Computed values

formula & space group & case & experiment & theory & remark & result \\
\hline
Ag2GeTe3 & Cmc21 & - & - & SCAN+rVV10 & doubtful: it includes the strain energy of another functional's geometry & ΔEf -0.01 eV per atom \\
PdTa & P4/nmm & substitutional vanadium on the Ta site, substitution level 1/16 & - & r2SCAN & - & substitutional energy 0.50 eV \\
BaSrRu2O6 & I-42m & (100) surface, 11.1 Å film & - & HSE06 & - & magnetic moment per atom 0.40 μB per atom \\
V2Ag3LiK2O8 & P-4 & - & - & HSE06 & doubtful & directionally averaged hole effective mass (harmonic mean) 1.720 m_e \\
IrTa7 & Pm-3 & Ta_Ir^0, 32-atom supercell & - & r2SCAN & - & average outward displacement of the defect's nearest neighbors 0.041 angstrom; largest host-atom relaxation distance 0.041 angstrom \\
GaAuSe2 & P42/m & - & - & LDA & - & electron effective mass m* 0.87 m_e \\
Al2Ga6P3As5 & Pm & - & - & WC & - & theoretical widest band gap in the vicinity of the Fermi level 1.042 eV; theoretical HOMO-LUMO energy gap ΔEHL 1.042 eV \\
CoIr3La2Si4 & P-4m2 & Zr_La, substitution level 1/6 & - & r2SCAN & - & cell parameter a 4.063 angstrom; unit cell dimension c 10.21 angstrom; mean dopant–neighbour distance over the 16 closest atoms 3.157 angstrom; ΔV_atom/V_atom -2.569 % \\
Ag4Si & P-421c & (001) surface, 8.6 Å film & - & PBEsol & - & surface formation energy 1.26 J m⁻² \\
RuTaPb2O6 & R-3 & - & - & PBEsol & - & lowest zone-center optical phonon frequency (negative if imaginary) 42.24 1/cm \\
(10-11) InPd6La2 surface & P-3m1 & 3.9-Å-thick slab & - & PBEsol & - & DOS near EF (about ±0.2 eV) 0.539 states/eV per atom \\
LiMgPtSb & F-43m & neutral Mg-on-Li antisite, 32-atom cell & - & r2SCAN & - & average outward displacement of the defect's nearest neighbors 0.051 angstrom; largest host-atom relaxation distance 0.287 angstrom \\
HfZr3N4O2 & Amm2 & - & - & PBEsol & doubtful: it relaxed to a cell whose proportions differ from the given one's by over 8% & directionally averaged hole effective mass (harmonic mean) 0.597 m_e; enthalpy of mixing ΔH_mix from the I4/mmm end members Zr2N2O and Hf2N2O 1.002 meV atom⁻¹ \\
FeBaO6I & P312 & - & - & HSE06 & not the ground state & ΔEf -1.43 eV per atom \\
rock salt AlN & - & Ag_Al, substitution level 1/27 & - & PET-OMat-S (machine-learned potential) & - & substitutional energy 8.02 eV \\
AlIn4PSb4 & Cm & Cu_i^0, 30-atom simulation cell, with respect to the elemental phases & - & r2SCAN & doubtful & energy of formation 1.64 eV \\
wurtzite-derived ZnSiN2 & - & Au_Si, substitution level 1/8 & - & HSE06 & - & theoretical widest band gap in the vicinity of the Fermi level 1.768 eV; theoretical HOMO-LUMO energy gap ΔEHL 1.423 eV; M_tot per cell 3 Bohr magnetons; maximum local spin moment 0.684 Bohr magnetons \\
InLaF6 & Fm-3m & S_F, substitution level 1/24 & - & DD-r²SCANH & doubtful & theoretical widest band gap in the vicinity of the Fermi level 6.066 eV \\
Cu2Te & Cmcm & - & Cu2Te (phase not stated): formation enthalpy -0.145 eV/atom (298 K) & r²SCAN+rVV10 & - & ΔEf 0.03 eV per atom \\
Fr2TlTaO4 & Imm2 & neutral Tl vacancy, 32-atom cell & - & r²SCAN0 & - & theoretical HOMO-LUMO energy gap ΔEHL 2.544 eV; M_tot per cell 1 Bohr magnetons; maximum local spin moment 0.345 Bohr magnetons \\
HoH3O3 & P63/m & - & saturation moment per atom 1.086 μB (single crystal, along c, saturation magnetization in fields up to 14 kG) & HSE03 & - & magnetic moment per atom 0.57 μB per atom \\
β-TaNO & - & Au_Ta, substitution level 1/8 & undoped TaNO (P21/c): band gap 2.5 eV & PBEsol & - & theoretical widest band gap in the vicinity of the Fermi level 0.772 eV; theoretical HOMO-LUMO energy gap ΔEHL 0.772 eV \\
Au12Ba & C2/m & Cd_Au (site 2 of 3), substitution level 1/24 & - & r2SCAN & - & cell parameter a 11.13 angstrom; lattice constant b 9.509 angstrom; unit cell dimension c 5.693 angstrom; mean dopant–neighbour distance over the 14 closest atoms 3.148 angstrom; ΔV_atom/V_atom 0.477 % \\
Nb2FeTe5S & Cm & - & - & rVV10 & - & magnetic moment per atom 0.25 μB per atom \\
NbS & P-3m1 & Bi substituting for Nb, 1 in 18 & - & HSE06 & - & DOS near EF (about ±0.4 eV) 0.476 states/eV per atom \\
HgZn2Co3Zr3 & Amm2 & - & - & HSE06 & doubtful: the cell isn't fully relaxed & DOS near EF (about ±0.4 eV) 0.448 states/eV per atom; electron spin polarization in an energy window around EF 16.07 %; maximum local spin moment 1.956 Bohr magnetons; enthalpy of mixing ΔH_mix from the P-62m end members ZrCoZn and ZrCoHg -151.8 meV atom⁻¹ \\
(110) Ni2Ti3 surface & P4/mmm & 6.3-Å-thick slab & - & HSE06 & - & work function φ 3.89 eV \\
(110) Al2MnCr surface & P4mm & 4.1-Å-thick slab & - & optB86b-vdW & doubtful: it includes the strain energy of another functional's geometry & surface formation energy 2.48 J m⁻² \\
YB6 & Pm-3m & P_B, substitution level 1/48 & - & HSE06 & - & DOS near EF (about ±0.4 eV) 0.115 states/eV per atom \\
MoTa7 & Cmmm & Hf_Ta (next to 8 Ta), doped with 3.57% hafnium & - & PBEsol & - & DOS near EF (about ±0.4 eV) 1.205 states/eV per atom \\
(111) Na surface & Im-3m & 4.8-Å-thick slab & bulk Na (bcc, Im-3m): band gap 0 eV (a metal, no gap) & WC & - & theoretical band-gap energy 0.00 eV \\
(010) Ni2Pd4Ge2Si surface & Amm2 & 21.7-Å-thick slab & - & PBEsol & - & DOS near EF (about ±0.2 eV) 0.297 states/eV per atom \\